DFT results

## rubidium tetrachlorocuprate [Cmce, No. 64]
DFT (PBEsol) results
E_form: -1.41 eV per atom

## seligmannite PbCuAsS3
HSE06+D3 results
a-axis length: 7.582 Å
unit cell dimension b: 7.939 Å
unit-cell edge length c: 8.538 Å
experiment: a = 7.636, b = 8.081, c = 8.747 Å (diffraction, on the paper's own axes)

## olivine Tm2ZnS4
revTPSS results
a-axis length: 13.324 Å
unit cell dimension b: 7.759 Å
unit-cell edge length c: 6.261 Å
experiment: a = 13.308, b = 7.769, c = 6.285 Å (diffraction, on the paper's own axes)

## Yb2Ti2O7 [Fd-3m]
revTPSS results
spin magnetic moment μ_S on the ytterbium atom: 0.84 μ_B
experiment: ordered moment = 0.95 μB (for Yb, at 0.06 K, by neutron diffraction, on a powder)

## TmAu3 intermetallic [Pmmn, No. 59]
optB86b-vdW results
average volume per atom: 19.1 A^3/atom
experiment: volume = 18.83 Å³/atom (diffraction)

## Cs5P5Se12 [P-4, No. 81]
revTPSS results
theoretical minimum direct band gap: 1.78 eV
experiment: optical gap = 2.17 eV (approximate absorption edge)

## Na2MnGe2Se6 [I4/mcm]
revPBE+D3 results
remark: D3 may have made this false; in its own antiferromagnetic order
total magnetic moment per atom: 0.00 Bohr magnetons per atom

## EuCd2P2 (europium cadmium phosphide) [P-3m1, No. 164]
r2SCAN+rVV10 results
average volume per atom: 22.8 A^3/atom

## MgCr2O4 [Cmcm]
r2SCAN+rVV10 results
energy required to separate the solid into free neutral atoms: 5.56 eV per atom

## phase II cesium nitrate
PET-MAD (a learned potential that was trained on r2SCAN), at its own relaxed structure and not DFT's results
average volume per atom: 17.7 A^3/atom
experiment: volume = 18.00 Å³/atom (diffraction)

## tetraindium triselenide [Pnnm, No. 58]
PBE+D3 results
E_form: -0.42 eV per atom

## benitoite (BaTiSi3O9)
rev-vdW-DF2 results
G_iso: 57.1 GPa
aggregate Young's modulus: 147 GPa
isotropic transverse contraction ratio: 0.286
C11: 184 GPa
C12: 65.7 GPa
C13: 80.6 GPa

## EuGa2Se4 (europium gallium selenide) [Fddd, No. 70]
vdW-DF3-opt2 results
a-axis length: 12.824 Å
unit cell dimension b: 21.153 Å
unit-cell edge length c: 21.315 Å
experiment: a = 12.736, b = 21.336, c = 21.579 Å (diffraction, on the paper's own axes)

## Tl4PbTe3 (thallium lead telluride) [I4/mcm, No. 140]
PBE+D3 results
a-axis length: 8.833 Å
unit-cell edge length c: 13.129 Å
experiment: a = 8.841, c = 13.056 Å (tetragonal, X-ray diffraction)

## dwornikite (NiSO4·H2O)
revPBE+D3 results
remark: D3 may have made this false
a-axis length: 6.801 Å
unit cell dimension b: 7.750 Å
unit-cell edge length c: 7.505 Å
angle β between lattice vectors a and c: 117.30 deg
experiment: a = 6.829, b = 7.605, c = 7.463 Å (monoclinic kieserite type (alpha), single crystal, 293 K, C2/c setting, single-crystal XRD, on the paper's own axes)

## chalcopyrite zinc germanium phosphide
revPBE+D3 results
E_form: -0.17 eV per atom
experiment: formation enthalpy = -96.7 kJ/mol

## PtCu3 intermetallic [Pm-3m, No. 221]
rVV10 results
average volume per atom: 13.2 A^3/atom

## NbMn2 intermetallic [P63/mmc, No. 194]
optB86b-vdW results
a-axis length: 4.777 Å
unit-cell edge length c: 7.860 Å
experiment: a = 4.87, c = 7.97 Å (C14)

## Nb [Im-3m]
rev-vdW-DF2 results
C33: 248 GPa
C44: 13.1 GPa
C66: 13.1 GPa
experiment: C44 = 29 GPa (bcc)

## demicheleite-(I) (bismuth sulfoiodide)
RPBE results
remark: it relaxed far from the starting structure
E_form: -0.41 eV per atom
experiment: formation enthalpy = -116.3 kJ/mol, or -0.4018 eV/atom (powder, 298 K, decomposition pressure measurements)

## rock salt rubidium fluoride [Fm-3m, No. 225], at the r2SCAN geometry
AFQMC results
remark: in a supercell of 8 atoms, carried to the infinite crystal by the RPA
average volume per atom: 22.1 A^3/atom
experiment: volume = 22.43 Å³/atom (diffraction)

## tetragonal dimanganese boride
optB86b-vdW results
remark: in its own antiferromagnetic order
total magnetic moment per atom: 0.00 Bohr magnetons per atom

## pyrite-type ruthenium(IV) oxide
BLYP results
average volume per atom: 10.0 A^3/atom
experiment: RuO2 (P42/mnm): volume = 10.46 Å³/atom (diffraction)

## cubic calcium fluoride, at the r2SCAN geometry
r2SCAN with independent particles and HSE06's gap, at long wavelengths results
refractive index n: 1.46
optical anisotropy Δn: 0.000
experiment: refractive index = 1.433 (fluorite, at 589 nm); CaF2 (Fm-3m): size of the birefringence = 0.0025 (evaporated film, from columnar microstructure, optic axis normal to film)

## gamma-CuBr [F-43m]
PBE+D3 results
high-frequency dielectric constant: 6.21
experiment: electronic permittivity = 4.4

## chalcopyrite AgGaS2 [I-42d], on the r2SCAN structure
CAM-B3LYP results
theoretical minimum direct band gap: 4.94 eV
experiment: band gap = 2.76 eV (298 K)

## CsCl-type zirconium cobalt
r2SCAN+D3 results
average volume per atom: 16.2 A^3/atom
experiment: volume = 16.09 Å³/atom (diffraction)

## orthorhombic CaCl2 [Pnnm]
revTPSS results
a-axis length: 6.339 Å
unit cell dimension b: 6.485 Å
unit-cell edge length c: 4.191 Å
experiment: a = 6.261, b = 6.429, c = 4.167 Å (298 K, X-ray powder diffraction, on the paper's own axes)

## barium manganite [P63mc, No. 186]
PBE0 results
average volume per atom: 13.6 A^3/atom
experiment: BaMnO3 (P63/mmc): volume = 13.54 Å³/atom (diffraction)

## hexagonal perovskite Ba5Ta4O15
DFT-LDA results
E_form: -3.39 eV per atom

## perovskite lanthanum rhodate, at the r2SCAN geometry
HSE06 hybrid DFT results
theoretical minimum direct band gap: 2.13 eV
experiment: band gap = 1.6 eV (perovskite, approximate value)

## Li2TiGeO5 [P4/nmm, No. 129]
DFT-LDA results
average volume per atom: 10.2 A^3/atom